With DFT (r2SCAN), we obtain for WTaSi₄ [P4/mmm] a resistivity from phonons at 300 K (in the basal plane) of 11.35 μΩ cm, a resistivity from phonons at 300 K (along c) of 37.88 μΩ cm, an electron-phonon coupling constant λ of 0.196 and an electrons' mean free path at 300 K of 15.84 nm.

With DFT (PBEsol), we obtain for AuCu3-type In₃Y (-4.5% biaxial (001) strain at constant perpendicular cell length) a resistivity from phonons at 300 K (in the basal plane) of 8.883 μΩ cm, a resistivity from phonons at 300 K (along c) of 10.61 μΩ cm, an electron-phonon coupling constant λ of 0.331 and an electrons' mean free path at 300 K of 13.30 nm. In experiments on unstrained In3Y (Pm-3m), the resistivity is 8 μΩ cm (single crystal, 295 K, four-wire resistance).

With DFT (r2SCAN), we obtain for VW₂N₃ [P6̄m2] (remark: doubtful) a resistivity from phonons at 300 K (in the basal plane) of 24.23 μΩ cm.

Calculations on AgAl [P63/mmc] with DFT (PBEsol) (remark: doubtful) yield a resistivity from phonons at 300 K (in the basal plane) of 9.525 μΩ cm, a resistivity from phonons at 300 K (along c) of 10.02 μΩ cm and an electron-phonon coupling constant λ of 0.458.

Calculations on TaWCSi [P3m1] (cell parameters taken from WMoCSi) with DFT (PBEsol) (remark: doubtful) yield a resistivity from phonons at 300 K (in the basal plane) of 82.50 μΩ cm, a resistivity from phonons at 300 K (along c) of 72.72 μΩ cm, an electron-phonon coupling constant λ of 0.988 and an electrons' mean free path at 300 K of 1.755 nm.

Calculations on alpha-tantalum hemicarbide with DFT (r2SCAN) yield a resistivity from phonons at 300 K (in the basal plane) of 15.25 μΩ cm, a resistivity from phonons at 300 K (along c) of 12.04 μΩ cm, an electron-phonon coupling constant λ of 0.196 and an electrons' mean free path at 300 K of 17.71 nm. Experimentally, it has a resistivity of 49 μΩ cm (293 K).

With DFT (PBEsol), we obtain for bcc tantalum (+2% (001) biaxial strain) a resistivity from phonons at 300 K (in the basal plane) of 14.39 μΩ cm, a resistivity from phonons at 300 K (along c) of 13.03 μΩ cm, an electron-phonon coupling constant λ of 0.996 and an electrons' mean free path at 300 K of 3.411 nm. In experiments on unstrained Ta (Im-3m), the electron–phonon coupling constant is 0.69 (tunnelling). In experiments on unstrained Ta (bcc, Im-3m), the resistivity is 12.5 μΩ cm (293 K) and the resistivity is 13.1 μΩ cm.

Calculations on HfZrBSi [P4/mmm] (on the lattice of HfZrCSi) with DFT (PBEsol) yield a resistivity from phonons at 300 K (in the basal plane) of 9.695 μΩ cm, a resistivity from phonons at 300 K (along c) of 9.656 μΩ cm, an electron-phonon coupling constant λ of 0.317 and an electrons' mean free path at 300 K of 12.71 nm.

With DFT (PBEsol), we obtain for WTa [P4/nmm] (periodic 4/4 multilayer) a resistivity from phonons at 300 K (in the basal plane) of 8.486 μΩ cm, a resistivity from phonons at 300 K (along c) of 16.41 μΩ cm, an electron-phonon coupling constant λ of 0.415 and an electrons' mean free path at 300 K of 9.010 nm.

Calculations on AlB2-type zirconium diboride with DFT (r2SCAN) yield a resistivity from phonons at 300 K (in the basal plane) of 4.824 μΩ cm, a resistivity from phonons at 300 K (along c) of 5.901 μΩ cm, an electron-phonon coupling constant λ of 0.126 and an electrons' mean free path at 300 K of 47.43 nm. When it is measured, the resistivity is 9.2 μΩ cm (AlB2 type, 293 K) and the resistivity is 9.2 μΩ cm (298 K).

Calculations on MoTa₃ [P4/mmm] with DFT (PBEsol) yield a resistivity from phonons at 300 K (in the basal plane) of 11.65 μΩ cm, a resistivity from phonons at 300 K (along c) of 10.98 μΩ cm, an electron-phonon coupling constant λ of 0.735 and an electrons' mean free path at 300 K of 5.114 nm.

With DFT (PBEsol), we obtain for TiAl3-type Ga₃Nb (-0.75% (001) biaxial strain) a resistivity from phonons at 300 K (in the basal plane) of 22.87 μΩ cm, a resistivity from phonons at 300 K (along c) of 20.79 μΩ cm, an electron-phonon coupling constant λ of 0.111 and an electrons' mean free path at 300 K of 26.56 nm.

Calculations on ZrTiN₂ [P6̄m2] with DFT (r2SCAN) yield a resistivity from phonons at 300 K (in the basal plane) of 31.02 μΩ cm, a resistivity from phonons at 300 K (along c) of 12.18 μΩ cm, an electron-phonon coupling constant λ of 0.385 and an electrons' mean free path at 300 K of 7.926 nm.

Calculations on hexagonal tungsten carbide with DFT (r2SCAN) yield a resistivity from phonons at 300 K (in the basal plane) of 12.98 μΩ cm, a resistivity from phonons at 300 K (along c) of 12.62 μΩ cm, an electron-phonon coupling constant λ of 0.159 and an electrons' mean free path at 300 K of 25.09 nm. In experiments on WC (P-6m2), the resistivity is 19 μΩ cm and the resistivity is 19.2 μΩ cm (WC type).

With DFT (PBEsol), we obtain for A15 Nb₃Sb (uniaxial [001] strain of -3.6%) a resistivity from phonons at 300 K (in the basal plane) of 63.22 μΩ cm, a resistivity from phonons at 300 K (along c) of 53.46 μΩ cm, an electron-phonon coupling constant λ of 0.357 and an electrons' mean free path at 300 K of 6.063 nm. In experiments on unstrained Nb3Sb (A15, Pm-3n), the electron–phonon coupling constant is 0.3. In experiments on unstrained Nb3Sb (Pm-3n), the resistivity is 70 μΩ cm (single crystal, 295 K, spot-welded leads) and the resistivity is 72 μΩ cm (single crystal, 300 K, four-probe ac).

With DFT (PBEsol), we obtain for hcp scandium (under 3 GPa) a resistivity from phonons at 300 K (in the basal plane) of 60.45 μΩ cm, a resistivity from phonons at 300 K (along c) of 23.61 μΩ cm, an electron-phonon coupling constant λ of 0.530 and an electrons' mean free path at 300 K of 2.276 nm. In experiments on Sc (P63/mmc) at ambient pressure, the resistivity is 70.9 μΩ cm (in the basal plane, 295 K, handbook value). In experiments on Sc (hcp, α, P63/mmc) at ambient pressure, the resistivity is 26.88 μΩ cm (along c, 300 K).